Simulation summary

At the DFT (r2SCAN) level, yttrium nickel borocarbide (space group I4/mmm) shows a DOS near EF (about ±0.2 eV) of 0.465 states/eV per atom, an unscreened plasma energy averaged over polarisation directions of 4.760 eV, a Drude ħω_p (ab-plane component) of 4.940 eV, a bare c-axis plasma frequency ωp,c of 4.378 eV, a ⟨ρλ⟩ (orientational average) of 9.554 10⁻¹⁶ Ω m² and a ρλ perpendicular to the c-axis of 8.823 10⁻¹⁶ Ω m². In experiments on it, the plasma energy is 4.25 eV (reflectance and EELS) and the plasma energy is 4.25 eV (by reflectance and electron energy loss). According to DFT (r2SCAN), K (space group Im-3m) (-1% uniaxial strain along [110]) has a DOS near EF (about ±0.2 eV) of 0.711 states/eV per atom, a Fermi-surface average of vF of 8.919 10⁵ m/s, an unscreened plasma energy averaged over polarisation directions of 4.230 eV, a ⟨ρλ⟩ (orientational average) of 23.05 10⁻¹⁶ Ω m², a total energy per atom referenced to zero strain of -1.022 meV atom⁻¹ and a uniaxial stress (tension positive) of 0.095 GPa. Measurements on unstrained K (Im-3m) find a plasma energy of 3.9 eV. At the WC level, Sc2C (space group P-3m1) (on the lattice of Ta2C) shows a DOS near EF (about ±0.2 eV) of 1.015 states/eV per atom and a Fermi-surface average of vF of 1.940 10⁵ m/s. According to DFT-LDA, C3 Ti2 Zr1 (space group I4/mmm) has a DOS near EF (about ±0.2 eV) of 0.139 states/eV per atom. According to DFT-LDA, Ge1 Mo1 (space group P-6m2) has a DOS near EF (about ±0.2 eV) of 0.370 states/eV per atom and a Fermi-surface average of vF of 4.331 10⁵ m/s. At the DFT (PBE) level, ZrWAlC (space group P63mc) shows a DOS near EF (about ±0.2 eV) of 0.472 states/eV per atom. According to DFT-LDA, Mo2 Ta1 (space group Fmmm) has a DOS near EF (about ±0.2 eV) of 0.494 states/eV per atom and a Fermi-surface average of vF of 8.130 10⁵ m/s. According to DFT (PBEsol), face-centered cubic gold (+2% biaxial strain parallel to (001)) has a DOS near EF (about ±0.2 eV) of 0.285 states/eV per atom, a Fermi-surface average of vF of 13.43 10⁵ m/s, an unscreened plasma energy averaged over polarisation directions of 8.914 eV, a Drude ħω_p (ab-plane component) of 8.921 eV, a bare c-axis plasma frequency ωp,c of 8.899 eV and a ⟨ρλ⟩ (orientational average) of 8.379 10⁻¹⁶ Ω m². Experimentally, unstrained Au (Fm-3m) has a plasma energy of 9.01 eV (unscreened Drude value), a plasma energy of 9.03 eV (Drude fit by eye to infrared optical constants) and a plasma energy of 8.7 eV. According to DFT (PBE), C1 N2 Ti2 V1 (space group P3m1) has a DOS near EF (about ±0.2 eV) of 0.444 states/eV per atom. According to DFT (PBEsol), fcc copper (-2.25% (001) biaxial strain, out-of-plane dimension fixed) has a DOS near EF (about ±0.2 eV) of 0.290 states/eV per atom, a Fermi-surface average of vF of 11.01 10⁵ m/s, an unscreened plasma energy averaged over polarisation directions of 9.308 eV, a Drude ħω_p (ab-plane component) of 9.302 eV, a bare c-axis plasma frequency ωp,c of 9.319 eV and a ⟨ρλ⟩ (orientational average) of 6.299 10⁻¹⁶ Ω m². Measurements on unstrained Cu (Fm-3m) find a plasma energy of 9.3 eV (bulk, Drude parameter), a plasma energy of 8.9 eV and a plasma energy of 8.7 eV (Drude fit with constant interband permittivity). According to WC, C1 Mo1 N1 Nb1 (space group P3m1) has a DOS near EF (about ±0.2 eV) of 0.295 states/eV per atom and a Fermi-surface average of vF of 3.422 10⁵ m/s. According to DFT (PBEsol), TiZr2N3 (space group I4/mmm) has a DOS near EF (about ±0.2 eV) of 0.369 states/eV per atom, an unscreened plasma energy averaged over polarisation directions of 7.237 eV, a Drude ħω_p (ab-plane component) of 7.861 eV, a bare c-axis plasma frequency ωp,c of 5.792 eV, a ⟨ρλ⟩ (orientational average) of 7.451 10⁻¹⁶ Ω m² and a ρλ perpendicular to the c-axis of 6.543 10⁻¹⁶ Ω m². According to DFT (PBEsol), Al1 Cu1 (space group P63/mmc) has a DOS near EF (about ±0.2 eV) of 0.254 states/eV per atom, a Fermi-surface average of vF of 7.529 10⁵ m/s, a Voigt–Reuss–Hill shear modulus of 53.32 GPa, a Hill Young's modulus EH of 139.8 GPa, a second-order elastic constant C11 of 182.1 GPa and a second-order elastic constant C12 of 89.51 GPa. When Al1 Cu1 (C2/m) is measured, the Young's modulus is 155 GPa. According to DFT-LDA, hcp Sc (space group P63/mmc) has a DOS near EF (about ±0.2 eV) of 1.923 states/eV per atom, a Fermi-surface average of vF of 2.490 10⁵ m/s, an unscreened plasma energy averaged over polarisation directions of 3.976 eV, a Drude ħω_p (ab-plane component) of 3.254 eV, a bare c-axis plasma frequency ωp,c of 5.122 eV and a ⟨ρλ⟩ (orientational average) of 8.613 10⁻¹⁶ Ω m². According to DFT (PBEsol), Ag1 La1 Sb2 (space group P4/nmm) (P = 2 GPa) (remark: doubtful) has a DOS near EF (about ±0.2 eV) of 0.271 states/eV per atom. At the DFT-LDA level, hafnium diphosphide (space group P6/mmm) shows a DOS near EF (about ±0.2 eV) of 0.620 states/eV per atom and a Fermi-surface average of vF of 7.228 10⁵ m/s. According to DFT (PBE), Al3 Ni1 Pt1 Rh1 (space group P4mm) has a DOS near EF (about ±0.2 eV) of 0.382 states/eV per atom. At the DFT (r2SCAN) level, C1 Hf1 N1 Zr1 (space group P4/mmm) (lattice fixed to that of TiHfCN) shows a DOS near EF (about ±0.2 eV) of 0.204 states/eV per atom, a Fermi-surface average of vF of 9.485 10⁵ m/s, an unscreened plasma energy averaged over polarisation directions of 6.788 eV, a Drude ħω_p (ab-plane component) of 6.679 eV, a bare c-axis plasma frequency ωp,c of 7.002 eV and a ⟨ρλ⟩ (orientational average) of 10.62 10⁻¹⁶ Ω m². According to DFT (r2SCAN), delafossite PtCoO2 has a DOS near EF (about ±0.2 eV) of 0.113 states/eV per atom, an unscreened plasma energy averaged over polarisation directions of 4.812 eV, a Drude ħω_p (ab-plane component) of 5.893 eV, a ⟨ρλ⟩ (orientational average) of 22.28 10⁻¹⁶ Ω m² and a ρλ perpendicular to the c-axis of 14.86 10⁻¹⁶ Ω m². At the PBE+SOC level, HfTaN2 (space group P-6m2) shows a DOS near EF (about ±0.2 eV) of 0.316 states/eV per atom and a Fermi-surface average of vF of 4.947 10⁵ m/s. At the DFT-LDA level, tetragonal cesium superoxide shows a DOS near EF (about ±0.2 eV) of 1.968 states/eV per atom, a Fermi-surface average of vF of 1.127 10⁵ m/s, a second-order elastic constant C11 of 42.34 GPa, a second-order elastic constant C12 of 38.11 GPa, a second-order elastic constant C13 of 6.25 GPa and a second-order elastic constant C33 of 100.5 GPa. According to r²SCAN+SOC, B2 LuAu (space group Pm-3m) has a DOS near EF (about ±0.2 eV) of 0.458 states/eV per atom and a Fermi-surface average of vF of 7.382 10⁵ m/s. At the DFT (PBE) level, B2 ScRu shows a DOS near EF (about ±0.2 eV) of 0.943 states/eV per atom and a Fermi-surface average of vF of 5.129 10⁵ m/s. According to RPBE, beta-brass (CuZn) (space group Pm-3m) (P = 8 GPa) has a DOS near EF (about ±0.2 eV) of 0.249 states/eV per atom, a Fermi-surface average of vF of 13.49 10⁵ m/s, an unscreened plasma energy averaged over polarisation directions of 9.682 eV and a ⟨ρλ⟩ (orientational average) of 7.137 10⁻¹⁶ Ω m². At the DFT (PBEsol) level, C2 Ti1 Zr1 (space group I41/amd) (lattice fixed to that of HfZrC2) shows a DOS near EF (about ±0.2 eV) of 0.161 states/eV per atom. According to WC, Cd3 Pd2 (space group P-3m1) (lattice fixed to that of Pd2In3) has a DOS near EF (about ±0.2 eV) of 0.385 states/eV per atom. According to DFT (r2SCAN), dibarium nitride (space group R-3m) has a DOS near EF (about ±0.2 eV) of 0.566 states/eV per atom, a Fermi-surface average of vF of 2.991 10⁵ m/s, an unscreened plasma energy averaged over polarisation directions of 2.205 eV, a Drude ħω_p (ab-plane component) of 2.624 eV, a bare c-axis plasma frequency ωp,c of 0.901 eV and a ⟨ρλ⟩ (orientational average) of 33.15 10⁻¹⁶ Ω m². According to DFT (PBEsol), NiAs-type ScTe (space group P63/mmc) has a DOS near EF (about ±0.2 eV) of 0.764 states/eV per atom, a Fermi-surface average of vF of 3.458 10⁵ m/s, an unscreened plasma energy averaged over polarisation directions of 3.227 eV, a Drude ħω_p (ab-plane component) of 2.928 eV, a bare c-axis plasma frequency ωp,c of 3.754 eV and a ⟨ρλ⟩ (orientational average) of 17.43 10⁻¹⁶ Ω m². At the DFT (r2SCAN) level, CsCl-type cobalt aluminide (P = 12 GPa) shows a DOS near EF (about ±0.2 eV) of 0.308 states/eV per atom and a Fermi-surface average of vF of 3.202 10⁵ m/s. At the DFT-LDA level, body-centered tetragonal indium (+2.4% axial strain along [100] at fixed cross-section) shows a DOS near EF (about ±0.2 eV) of 0.438 states/eV per atom, a Fermi-surface average of vF of 15.15 10⁵ m/s, an unscreened plasma energy averaged over polarisation directions of 10.77 eV and a ⟨ρλ⟩ (orientational average) of 6.914 10⁻¹⁶ Ω m². In the lab, unstrained In (I4/mmm) shows a plasma energy of 10.9 eV (unrestricted Drude plus two-Lorentz fit). At the DFT (r2SCAN) level, Cu1 Nb1 (space group P63/mmc) (remark: doubtful) shows a DOS near EF (about ±0.2 eV) of 0.520 states/eV per atom and a Fermi-surface average of vF of 2.998 10⁵ m/s. According to DFT (r2SCAN), C2 Ta1 Ti1 V1 (space group R3m) has a DOS near EF (about ±0.2 eV) of 0.373 states/eV per atom, an unscreened plasma energy averaged over polarisation directions of 2.550 eV, a Drude ħω_p (ab-plane component) of 2.460 eV, a bare c-axis plasma frequency ωp,c of 2.721 eV, a ⟨ρλ⟩ (orientational average) of 23.14 10⁻¹⁶ Ω m² and a ρλ perpendicular to the c-axis of 24.10 10⁻¹⁶ Ω m².